First-principles data

GaScBN₃ (Amm2)
functional: PET-MAD-S 1.6 (machine-learned potential)
remark: doubtful: it includes the strain energy of another functional's geometry
formation energy: -0.7 eV atom⁻¹

rock-salt SiC (Fm-3m)
functional: PET-MAD-S 1.6 (machine-learned potential)
remark: doubtful: it includes the strain energy of another functional's geometry
formation energy: 0.5 eV atom⁻¹
lab value: SiC (β, cubic, F-43m): formation enthalpy -65.3 kJ/mol (298 K)

InGa3P2Sb2 (R3m)
functional: DFT-PBEsol
remark: doubtful: it includes the strain energy of another functional's geometry
formation energy: -0.2 eV atom⁻¹

KTaO₃ (Cmcm)
functional: DFT-PBEsol
formation energy: -2.5 eV atom⁻¹
lab value: KTaO3 (perovskite, Pm-3m): formation enthalpy -2.919 eV/atom (powder, calorimetry)

SnSi3S8 (Pmmm)
functional: BLYP
remark: doubtful: it includes the strain energy of another functional's geometry
formation energy: -0.1 eV atom⁻¹

Ga₃AlP₃As (Amm2)
functional: DFT-PBE
formation energy: -0.4 eV atom⁻¹

EuFe₂PAs (I4mm)
functional: DFT-PBE
formation energy: -0.8 eV atom⁻¹

Ta₂O₅ (Pmmn)
functional: LAK
remark: doubtful: it includes the strain energy of another functional's geometry
formation energy: -3.2 eV atom⁻¹
lab value: Ta2O5 (phase not stated): formation enthalpy -2100 kJ/mol (298 K)